Simulation summary

[MS2] O3-LiVO2: ΔE_f = -2.48 eV atom⁻¹
[r²SCAN] pyrochlore La2Hf2O7 (space group Fd-3m): lattice parameter along the a axis = 10.773 Å [experiment: a = 10.764 Å (pyrochlore, powder, calcined at 1300 °C, synchrotron XRD)]
[LDA] cubic BAs (space group F-43m): lattice parameter along the a axis = 4.732 Å [experiment: a = 4.777 Å]
[B3LYP] sulvanite (Cu3VS4), on the r2SCAN structure: calculated E_gap = 2.41 eV [experiment: band gap = 1.3 eV (infrared absorption edge)]